Q: What does HSE12s give for the (101) surface of scheelite-type LuVO4 (space group I41/a) (13.5 Å film)?
A: The calculated band gap is 4.8 eV.
Experimentally, bulk LuVO4 (I41/amd) has a band gap of 3.76 eV (optical absorption).

Q: What does MVS give for Ru substituting for Ta in BaTa2O6 (space group P-31m) (25% Ru)?
A: The net spin moment of the cell is 3.005 μB and the largest spin moment on one atom is 2.198 μB.

Task: estimate the r²SCAN result for a neutral carbon vacancy defect in Ta4SnC2As (space group P-6m2) (32-atom cell, from the pure elements).
Answer: defect formation energy 1.8 eV

Task: estimate the mBEEF result for La2PdSb2 (space group P63mc) (remark: doubtful).
Answer: density of states within about 0.4 eV of the Fermi level 0.180 states/eV per atom

Q: What does optB88-vdW give for W4S6TeSe (space group Pm)?
A: The energy of formation is -0.9 eV/atom.

Task: estimate the HSE12 result for the (100) surface of KLi2SbSe4 (space group I-42m) (3.5 Å film).
Answer: calculated smallest direct gap 3.170 eV

Task: estimate the GGA-PBEsol result for Ti2Rh (space group I4/mmm).
Answer: density of states within about 0.4 eV of the Fermi level 0.629 states/eV per atom

Task: estimate the HSE result for a palladium substitutional on platinum in Ru4Pt (space group P63/mmc) (25% Pd).
Answer: density of states within about 0.4 eV of the Fermi level 0.737 states/eV per atom

Q: What does DFT-LDA give for a chlorine substitutional on selenium in ordered GaSe0.5S0.5 (space group R3m) (1 in 7) (remark: doubtful)?
A: The net spin moment of the cell is 0.001 μB and the largest spin moment on one atom is 0.000 μB.

Task: estimate the PET-OMat-S (machine-learned potential) result for TiPdNiSn (space group F-43m).
Answer: volume 16 Å³/atom

Task: estimate the HSE result for the ordered In0.6Ga0.4As (100) surface (space group C2) (18.7 Å film).
Answer: calculated band gap 1.3 eV

Q: What does PBEsol+DMFT give for the CrTiZrN3 (110) surface (space group I4mm) (8.7 Å film)?
A: The largest lasting moment of a d shell in the paramagnet is 3.768 μB and the largest instantaneous moment of a d shell is 3.894 μB.

Task: estimate the LAK result for a sodium substitutional on cesium in cubic cesium potassium antimonide (1 in 8) (remark: doubtful: it includes the strain energy of another functional's geometry).
Answer: substitution energy 0.6 eV

Q: What does r²SCAN give for CoSb2O6 (cobalt antimonate) (space group P-31m) (remark: not the ground state)?
A: The largest spin moment on one atom is 2.738 μB.
In experiments on CoSb2O6 (P42/mnm), the ordered moment is 3.3 μB (powder, for Co, neutron diffraction).

Task: estimate the SCAN+rVV10 result for the ScNi3Ga2 (10-10) surface (space group P63/mmc) (3.5 Å film) (remark: doubtful: it includes the strain energy of another functional's geometry).
Answer: surface energy 2.1 J/m2

Task: estimate the r2SCAN+rVV10 result for a free-standing 2D crystal of SnBr2 (tin(II) bromide) (space group P-3m1) (4 layers).
Answer: mean distance to the nearest neighbour 2.997 Å, height between the outermost atoms 22.48 Å and mean spacing of the layers 6.370 Å

Task: estimate the DFT-LDA result for the Sc2Cu2Bi (101) surface (space group P4/mbm) (8.4 Å film) (remark: doubtful: it includes the strain energy of another functional's geometry).
Answer: surface energy 1.5 J/m2

Q: What does GGA-PBEsol give for a neutral H vacancy in K2NaRhH6 (space group P-3m1) (30-atom cell)?
A: The net spin moment of the cell is 1 μB and the largest spin moment on one atom is 0.155 μB.

Q: What does HSE give for a niobium substitutional on hafnium in BaPbHf2O6 (space group Amm2) (1 in 6) (remark: doubtful: it includes the strain energy of another functional's geometry)?
A: The substitution energy is 3.5 eV.

Q: What does GGA-PBEsol give for the Fe2NiGa inverse Heusler alloy (110) surface (8.0 Å film)?
A: The surface energy is 2.2 J/m2.

Q: What does r²SCAN give for ThTlAuSe3 (space group Cmcm)?
A: The calculated band gap is 1.8 eV.

Task: estimate the MACE-MPA-0 (machine-learned potential) result for neutral interstitial silicon in RhSi2 (space group Cmce) (48-atom cell, Si-rich).
Answer: defect formation energy 1.3 eV

Task: estimate the HSE result for the HgZn2Se3 (010) surface (space group Cc) (6.2 Å film).
Answer: electron affinity 3.8 eV

Q: What does HSE12s give for neutral interstitial nitrogen in Hf3Co2Zn3 (space group P31m) (24-atom cell)?
A: The density of states within about 0.4 eV of the Fermi level is 0.442 states/eV per atom.

Task: estimate the HSE result for InBiO2 (space group R-3m) (remark: doubtful: it includes the strain energy of another functional's geometry).
Answer: energy of formation -1.2 eV/atom

Q: What does HSE give for the ZrPt7Ge2 (100) surface (space group I4/mmm) (6.0 Å film)?
A: The density of states within about 0.2 eV of the Fermi level is 0.325 states/eV per atom.

Task: estimate the PET-OMat-S (machine-learned potential) result for a (100)-oriented surface of BaCoO3 (barium cobaltite) (space group Cmcm) (8.5 Å film).
Answer: surface energy 0.5 J/m2

Task: estimate the r2SCAN+D3(BJ) result for a neutral magnesium antisite on the indium site in ordered Mg1.5Zn0.5In (space group P4/mmm) (24-atom cell).
Answer: density of states within about 0.4 eV of the Fermi level 0.365 states/eV per atom

Task: estimate the r²SCAN result for the Sc2InN3 (001) surface (space group Cmcm) (6.8 Å film).
Answer: surface energy 1.2 J/m2

Q: What does MS-B86bl give for a gold substitutional on magnesium (site 1 of 2) in MgS2O7 (magnesium pyrosulfate) (space group P-1) (1 in 4)?
A: The net spin moment of the cell is 1 μB and the largest spin moment on one atom is 0.599 μB.

Task: estimate the GGA-PBEsol result for a gallium substitutional on carbon (next to 3 C) in GeSiC3 (space group Imm2) (1 in 30) (remark: doubtful: it relaxed to a cell whose proportions differ from the given one's by over 8%).
Answer: density of states within about 0.4 eV of the Fermi level 0.107 states/eV per atom

Q: What does HSE give for ordered CdTe0.125Se0.5S0.375 (space group Cm)?
A: The density is 5.258 g/cm³, the mean distance to the nearest neighbour is 2.600 Å, the lattice constant a is 14.08 Å, the lattice constant b is 8.629 Å, the lattice constant c is 10.27 Å and the β of the conventional cell is 133.3 °.